formula; symmetry; case; method; volume [Å³/atom]; expt.
Ge5Si3; R3m, rhombohedral; ε_[11-20] = -1.2%, uniaxial; HSEsol; 21.1; -
RuAl2; Fddd, orthorhombic; +1% biaxial strain parallel to (100); MACE-MPA-0 (machine-learned potential); 14.0; -
In2O3; Pbcn, orthorhombic; -3% biaxial strain parallel to (010); PBEsol; 11.9; unstrained In2O3 (R-3c): volume = 12.61 Å³/atom (diffraction)
TiIrRhGa; F-43m; -; MACE-MPA-0 (machine-learned potential); 14.4; -
wurtzite CdO; -; -; PBEsol; 16.3; CdO (Fm-3m): volume = 12.94 Å³/atom (diffraction)
CdAg3; P-6m2, hexagonal; -; LDA; 16.7; -
Sr2AlNbO6; Fm-3m; -; LDA; 11.4; -
Ag2HgGeSe3Te; Cm, monoclinic; external pressure of 3 GPa; r2SCAN; 25.8; -
orthorhombic SiS2; Ibam, orthorhombic; ε_[100] = -1%, uniaxial; PET-OMat-S+D3(BJ) (machine-learned potential); 23.7; unstrained SiS2 (Ibam): volume = 24.96 Å³/atom (diffraction)
Sn4Se3Te; R-3m; -; PET-MAD-S 1.6 (machine-learned potential); 28.7; -
TaNb3B3C; Cm; -; PET-OMat-S (machine-learned potential); 11.3; -
Hf5In; P-62m, hexagonal; -; PET-OMat-S (machine-learned potential); 22.2; -